Calculated properties

We ran PBE on hexagonal ReB₂ (P = 8 GPa) and found that its density of states within about 0.2 eV of the Fermi energy is 0.212 states/eV per atom.
When CaZn5 (P6/mmm) is calculated with r2SCAN, the density of states within about 0.2 eV of the Fermi energy is 0.310 states/eV per atom, the unscreened plasma energy averaged over polarisation directions is 6.349 eV, the in-plane Drude plasma frequency is 6.017 eV, the unscreened plasma frequency along c is 6.965 eV, the (ρλ)_avg over directions is 11.82 10⁻¹⁶ Ω m² and the ρ0λ within the basal plane is 12.34 10⁻¹⁶ Ω m².
We ran r2SCAN on trigonal Cu₂Al₃ (P3̄m1, trigonal) ((0001) plane strained biaxially by +2%) and found that its density of states within about 0.2 eV of the Fermi energy is 0.238 states/eV per atom, its energy difference ΔE with respect to the unstrained lattice is 9.985 meV per atom and its mean in-plane stress σ∥ (positive = tensile) is 5.147 GPa.
When hexagonal close-packed La is calculated with PBE, the density of states within about 0.2 eV of the Fermi energy is 1.972 states/eV per atom.
When TiAl3-type NbGa₃ is calculated with r2SCAN, the density of states within about 0.2 eV of the Fermi energy is 0.138 states/eV per atom, the unscreened plasma energy averaged over polarisation directions is 2.147 eV, the in-plane Drude plasma frequency is 2.081 eV, the unscreened plasma frequency along c is 2.275 eV, the (ρλ)_avg over directions is 50.64 10⁻¹⁶ Ω m² and the ρ0λ within the basal plane is 56.83 10⁻¹⁶ Ω m².
When orthorhombic TiMo (Cmme, orthorhombic) is calculated with r2SCAN, the density of states within about 0.2 eV of the Fermi energy is 1.303 states/eV per atom and the mean Fermi speed is 3.036 10⁵ m/s.
When rock-salt YS (Fm-3m) (at 1.5 GPa) is calculated with PBEsol, the density of states within about 0.2 eV of the Fermi energy is 0.429 states/eV per atom, the mean Fermi speed is 9.154 10⁵ m/s, the G_VRH is 51.60 GPa, the E_VRH is 134.0 GPa, the elastic stiffness c11 is 280.3 GPa and the elastic stiffness c12 is 25.80 GPa. Measurements on YS (Fm-3m) at ambient pressure find a Young's modulus of 125.5 GPa (single crystal, isotropic average of ultrasonic single-crystal elastic constants), a C11 of 250 GPa and a C12 of 20 GPa. Measurements on YS (NaCl type, Fm-3m) at ambient pressure find a shear modulus of 48.88 GPa (polycrystal).
When cubic Na₂AuSn (F4̄3m, cubic) is calculated with PBEsol, the density of states within about 0.2 eV of the Fermi energy is 0.348 states/eV per atom, the mean Fermi speed is 7.556 10⁵ m/s, the G_VRH is 16.97 GPa, the E_VRH is 45.04 GPa, the elastic stiffness c11 is 57.80 GPa and the elastic stiffness c12 is 36.27 GPa.
When β′-MgAg is calculated with PBE, the density of states within about 0.2 eV of the Fermi energy is 0.288 states/eV per atom, the mean Fermi speed is 12.63 10⁵ m/s, the G_VRH is 28.74 GPa, the E_VRH is 75.02 GPa, the elastic stiffness c11 is 81.25 GPa and the elastic stiffness c12 is 55.65 GPa. When it is measured, the C11 is 84 GPa (B2, single crystal, 298 K) and the C12 is 56.35 GPa (single crystal, 300 K, ultrasonic pulse-echo).
We ran r2SCAN on tetragonal TaIrCo₂ (P4/mmm, tetragonal) and found that its density of states within about 0.2 eV of the Fermi energy is 0.622 states/eV per atom and its mean Fermi speed is 3.504 10⁵ m/s.
When bcc Mo (+3% [111] uniaxial strain) is calculated with revPBE, the density of states within about 0.2 eV of the Fermi energy is 0.635 states/eV per atom, the mean Fermi speed is 7.777 10⁵ m/s, the unscreened plasma energy averaged over polarisation directions is 8.322 eV, the in-plane Drude plasma frequency is 8.286 eV, the unscreened plasma frequency along c is 8.392 eV and the (ρλ)_avg over directions is 6.247 10⁻¹⁶ Ω m². Experimentally, Mo (Im-3m) has a product of resistivity and mean free path of 6.2 10⁻¹⁶ Ω m² (film, 295 K, by Fuchs' model, Fuchs-Sondheimer fit of resistivity against thickness). Experimentally, unstrained Mo (Im-3m) has a plasma energy of 7.2 eV (295 K, Drude fit), a plasma energy of 7.46 eV (by Drude fit to optical constants) and a plasma energy of 7.5 eV.
When cubic NbW (Pm3̄m, cubic) is calculated with PBEsol, the density of states within about 0.2 eV of the Fermi energy is 0.578 states/eV per atom, the mean Fermi speed is 8.311 10⁵ m/s, the unscreened plasma energy averaged over polarisation directions is 8.364 eV and the (ρλ)_avg over directions is 6.644 10⁻¹⁶ Ω m².
When Nb2CSn (P63/mmc) (on the lattice of Nb2CAs) is calculated with LDA, the density of states within about 0.2 eV of the Fermi energy is 0.302 states/eV per atom.
When tetragonal TaPt₂Al (P4/mmm, tetragonal) is calculated with PBE, the density of states within about 0.2 eV of the Fermi energy is 0.648 states/eV per atom and the mean Fermi speed is 4.581 10⁵ m/s.
We ran optB88-vdW on L12 LuAl₃ and found that its density of states within about 0.2 eV of the Fermi energy is 0.337 states/eV per atom and its mean Fermi speed is 7.112 10⁵ m/s.
When cubic Cu (Fm3̄m, cubic) (P = 4.5 GPa) is calculated with revPBE, the density of states within about 0.2 eV of the Fermi energy is 0.283 states/eV per atom and the mean Fermi speed is 11.40 10⁵ m/s.